First-principles data

With DFT-r2SCAN, we obtain for CsTe3TmZn in No. 63 a cell parameter a of 4.379 Å, a b lattice parameter of 17.099 Å and a c-axis lattice parameter of 11.601 Å. Experiment gives it a = 4.347, b = 16.712, c = 11.516 Å (153 K, diffraction, on the paper's own axes).
Calculations on GaS9SbSm4 in No. 41 with optB88-vdW yield a cell parameter a of 13.731 Å, a b lattice parameter of 14.076 Å and a c-axis lattice parameter of 14.289 Å. Experiment gives it a = 13.64, b = 13.983, c = 14.166 Å (293 K, diffraction, on the paper's own axes).
Calculations on hexagonal Laves phase LaOs2 with PBE0 yield a cell parameter a of 5.288 Å and a c-axis lattice parameter of 9.413 Å. Measurements on LaOs2 (P63/mmc) find a = 5.419, c = 9.083 Å (MgZn2 type (C14)).
With revPBE, we obtain for CuK2NbS4 in No. 70 a cell parameter a of 5.631 Å, a b lattice parameter of 13.828 Å and a c-axis lattice parameter of 24.366 Å. In experiments on it, a = 5.585, b = 13.132, c = 23.126 Å (diffraction, on the paper's own axes).
With PBE+D3, we obtain for GaKSe4Sn in No. 23 a cell parameter a of 6.436 Å, a b lattice parameter of 8.095 Å and a c-axis lattice parameter of 8.093 Å.
With DFT (LDA), we obtain for CdCl2-type I2Ni a cell parameter a of 3.804 Å and a c-axis lattice parameter of 18.033 Å. As measured, it has a = 3.892 Å (CdCl2 type).
With r2SCAN+rVV10, we obtain for AuBe5-type ZrNi5 in F-43m a cell parameter a of 6.625 Å. Measurements on it find a = 6.708 Å (powder, X-ray diffraction).
With vdW-DF-cx, we obtain for B3Ba6BiS12 in No. 14 a cell parameter a of 12.795 Å, a b lattice parameter of 20.982 Å, a c-axis lattice parameter of 8.254 Å and an angle β between lattice vectors a and c of 101.33 degrees.
Calculations on EuZnGeS4 in Fddd with DFT-PBEsol yield a cell parameter a of 12.038 Å, a b lattice parameter of 20.026 Å and a c-axis lattice parameter of 20.021 Å. Experimentally, EuZnGeS4 (Fddd) has a = 12.234, b = 20.398, c = 20.682 Å (296 K, diffraction, on the paper's own axes).
Calculations on Pb3Bi(PO4)3 in Cc with r2SCAN0 yield a cell parameter a of 10.392 Å, a b lattice parameter of 14.671 Å, a c-axis lattice parameter of 8.985 Å and an angle β between lattice vectors a and c of 125.27 degrees.
With DFT-PBEsol, we obtain for Ta3N5 in Cmcm a cell parameter a of 3.879 Å, a b lattice parameter of 10.221 Å and a c-axis lattice parameter of 10.242 Å. Measurements on it find a = 3.886, b = 10.212, c = 10.262 Å (diffraction, on the paper's own axes).
Calculations on NaCeP2Se6 in P21/c with r2SCANh yield a cell parameter a of 12.430 Å, a b lattice parameter of 7.761 Å, a c-axis lattice parameter of 11.774 Å and an angle β between lattice vectors a and c of 112.83 degrees.
With HSE06+D3, we obtain for tetragonal AgGaS2 a cell parameter a of 5.701 Å and a c-axis lattice parameter of 10.267 Å. In the lab, it shows a = 5.754, c = 10.3 Å (chalcopyrite).
With DFT-HSE06, we obtain for A15 GaV3 a cell parameter a of 4.895 Å. Experiment gives it a = 4.821 Å (SiCr3 type).
With DFT-r2SCAN, we obtain for EuB6 in Pm-3m a cell parameter a of 4.153 Å. As measured, EuB6 (Pm-3m) has a = 4.185 Å (cubic hexaboride, diffraction).
Calculations on AuCu3-type Al3U with MS2 yield a cell parameter a of 4.239 Å. When Al3U (Pm-3m) is measured, a = 4.29 Å (AuCu3 type, given as U-U distance).
With B3LYP, we obtain for Ag2Mo2O7 in No. 2 (remark: it relaxed far from the starting structure) a cell parameter a of 6.104 Å, a b lattice parameter of 8.139 Å, a c-axis lattice parameter of 7.761 Å, an α of 115.52 degrees, an angle β between lattice vectors a and c of 91.10 degrees and a γ of 100.96 degrees. In experiments on it, a = 6.095, b = 7.501, c = 7.681 Å (single crystal, single-crystal XRD, on the paper's own axes).
Calculations on CoZr2 in No. 140 with r2SCAN+D4 yield a cell parameter a of 6.307 Å and a c-axis lattice parameter of 5.583 Å. Measurements on it find a = 6.36, c = 5.514 Å (303 K, powder XRD).
With BEEF-vdW, we obtain for Mg3Sb2 in No. 164 a cell parameter a of 4.619 Å and a c-axis lattice parameter of 7.337 Å. As measured, Mg3Sb2 (P-3m1) has a = 4.57, c = 7.23 Å (La2O3 type (D5_2)).
Calculations on monoclinic GeP in C2/m with MS2 yield a cell parameter a of 16.632 Å, a b lattice parameter of 3.607 Å, a c-axis lattice parameter of 9.718 Å and an angle β between lattice vectors a and c of 108.56 degrees. In the lab, GeP (C2/m) shows a = 15.195, b = 3.634, c = 9.194 Å (single crystal, single-crystal X-ray diffraction, on the paper's own axes).
Calculations on CsSe3YZn in No. 63 with r2SCAN+D4 yield a cell parameter a of 4.139 Å, a b lattice parameter of 15.928 Å and a c-axis lattice parameter of 10.936 Å. Experimentally, it has a = 4.141, b = 15.815, c = 10.928 Å (153 K, diffraction, on the paper's own axes).
Calculations on hexagonal GeMn3 with PBE+D3 yield a cell parameter a of 5.107 Å and a c-axis lattice parameter of 4.168 Å. When it is measured, a = 5.347 Å (D0_19, composition Mn3.4Ge).
With DFT (LDA), we obtain for rhombohedral Bi in R-3m a cell parameter a of 4.493 Å and a c-axis lattice parameter of 11.491 Å. Experimentally, it has a = 4.55, c = 11.85 Å (R-3m).
With revTPSS, we obtain for cyanospinel C4HgK2N4 a cell parameter a of 13.023 Å. In the lab, it shows a = 12.8 Å (spinel).